Computed values

With PET-MAD-S 1.6 (machine-learned potential), we obtain for ordered Sn0.125Ge0.875 [Pmm2, orthorhombic] a heat of formation of 0.02 eV/atom.

With GGA-PBE, we obtain for B20-type manganese monogermanide a V/N of 13.5 Å^3/atom.

With GGA-PBEsol, we obtain for CdZnSSe [Pmm2] (+0.75% biaxial strain in the (100) plane) a ΔE vs. the undeformed cell of 0.743 meV atom⁻¹ and an average in-plane normal stress (+ tensile, − compressive) of 0.816 GPa.

Calculations on LaScO3 [C2/m] (at 3 GPa) with LDA yield a calculated direct gap E_g,dir of 3.774 eV. Measurements on LaScO3 (Pnma) at ambient pressure find a band gap of 6.0 eV (onset of optical conductivity).